Calculated properties

[PBE+D3(BJ)] 1T-TaSe2 (space group P-3m1) (remark: without LO-TO splitting): maximum zone-center phonon frequency (no LO-TO splitting) = 268 cm⁻¹
[PET-OMat-S (machine-learned potential)] NaGa4 (space group I4/mmm), +0.5% uniaxial strain along [001] (remark: without LO-TO splitting): maximum zone-center phonon frequency (no LO-TO splitting) = 223 cm⁻¹
[PBE] GaInPSb (space group Pmm2), -1.2% biaxial strain in the (100) plane (remark: without LO-TO splitting): maximum zone-center phonon frequency (no LO-TO splitting) = 295 cm⁻¹
[PET-MAD-S 1.6 (machine-learned potential)] gamma-CuBr (space group F-43m), -0.8% uniaxial strain along [110] (remark: without LO-TO splitting): maximum zone-center phonon frequency (no LO-TO splitting) = 138 cm⁻¹ [experiment: unstrained CuBr (F-43m): highest zone-centre phonon = 138 cm⁻¹ (single crystal, 80 K, Raman)]